BiO6Y3 [Pca2_1] was studied in r2SCAN+rVV10, where its theoretical least direct gap equals 2.80 eV. Within r2SCAN+rVV10, Mg3Se5Ti [C2/m] is found to have a theoretical least direct gap of 0.74 eV. Within HSE06 hybrid DFT, Bi2Se3 [R-3c] is found to have a theoretical least direct gap of 1.31 eV. Experiment gives Bi2Se3 (trigonal layered, R-3m) a band gap of 0.2 eV (optical measurement). Within HSE06 hybrid DFT, O6PbSrTc2 [R32] is found to have a theoretical least direct gap of 2.77 eV. Within HSE06 hybrid DFT, Cd3ZnCr8S16 [P63mc] is found to have a theoretical least direct gap of 2.14 eV. SrCO3 [P62] was studied in HSE06 hybrid DFT, where its theoretical least direct gap equals 5.50 eV and its theoretical band gap with spin-orbit coupling equals 5.49 eV. Within r2SCAN+rVV10, BeHg3Se4 [I-42m] is found to have a theoretical least direct gap of 0.30 eV. Se3SnZr [Pnma] was studied in r2SCAN meta-GGA, where its theoretical least direct gap equals 0.97 eV. In the lab, it shows a band gap of 1.0 eV (orthorhombic needle-like phase, single crystal, 300 K, spectroscopic ellipsometry). Within HSE06 hybrid DFT, K2SrSi4 [Ima2] is found to have a theoretical least direct gap of 1.87 eV and a theoretical band gap with spin-orbit coupling of 1.73 eV. Within HSE06 hybrid DFT, AlOsO4 [P21/c] is found to have a theoretical least direct gap of 1.80 eV. Within HSE06 hybrid DFT, GaO6Sc2Ti [R-3] is found to have a theoretical least direct gap of 4.38 eV and a density of 3.96 g/cm³. Al2S3 [I-42d] was studied in HSE06 hybrid DFT, where its theoretical least direct gap equals 4.80 eV. When Al2S3 (α, P61) is measured, the band gap is 4.1 eV (300 K). Within r2SCAN+rVV10, ZrWSe4 [P1] is found to have a theoretical least direct gap of 0.14 eV. YMgZrN3 [C2/m] was studied in HSE06 hybrid DFT, where its theoretical least direct gap equals 2.06 eV and its theoretical band gap with spin-orbit coupling equals 1.59 eV. Within r2SCAN meta-GGA, FeLi3N2 [Pmna] is found to have a theoretical least direct gap of 1.58 eV. Within HSE06 hybrid DFT, AgAlO2 [I-42d] is found to have a theoretical least direct gap of 2.64 eV and a theoretical band gap with spin-orbit coupling of 2.28 eV. When AgAlO2 (orthorhombic β, Pna21) is measured, the band gap is 2.95 eV. Within HSE06 hybrid DFT, B3NO3 [Cm] is found to have a theoretical least direct gap of 7.28 eV. GeSc2Se4 [Fd-3m] was studied in HSE06 hybrid DFT, where its theoretical least direct gap equals 1.30 eV. ordered CsGe0.25Si0.75 [P-43n] was studied in HSE06 hybrid DFT, where its theoretical least direct gap equals 2.12 eV and its theoretical band gap with spin-orbit coupling equals 2.12 eV. Within HSE06 hybrid DFT, AlO6TaTi [Pnc2] is found to have a theoretical least direct gap of 4.09 eV and a theoretical band gap with spin-orbit coupling of 3.96 eV. Ga2Se2Te [I4_1md] was studied in HSE06 hybrid DFT, where its theoretical least direct gap equals 2.65 eV. Sc2RhO5 [C2/c] was studied in HSE06 hybrid DFT, where its theoretical least direct gap equals 1.76 eV and its density equals 4.92 g/cm³. Within r2SCAN meta-GGA, BaMgO2 [P4/nmm] is found to have a theoretical least direct gap of 3.35 eV. Ca2RuNbO7 [Ima2] was studied in HSE06 hybrid DFT, where its theoretical least direct gap equals 2.55 eV. CdCuO2 [P2/c] was studied in HSE06 hybrid DFT, where its theoretical least direct gap equals 1.35 eV, its density equals 7.37 g/cm³ and its energy above competing phases equals 26 meV/atom. BaLaO6V2 [I-4m2] was studied in r2SCAN+U, where its theoretical least direct gap equals 0.70 eV. Within r2SCAN meta-GGA, ordered Mg0.5Zn0.5S [I-42d] is found to have a theoretical least direct gap of 3.39 eV. LaN5Sr3W [Cmcm] was studied in r2SCAN meta-GGA, where its theoretical least direct gap equals 1.41 eV. BGaO5Si [C2/c] was studied in r2SCAN meta-GGA, where its theoretical least direct gap equals 4.52 eV. Within HSE06 hybrid DFT, AuBaSeTe2Y [Cmcm] is found to have a theoretical least direct gap of 1.67 eV and a theoretical band gap with spin-orbit coupling of 1.18 eV. Te2S [Cm] was studied in r2SCAN+rVV10, where its theoretical least direct gap equals 0.79 eV. O6SeSr2Zn [P2_1/c] was studied in r2SCAN meta-GGA, where its theoretical least direct gap equals 2.52 eV.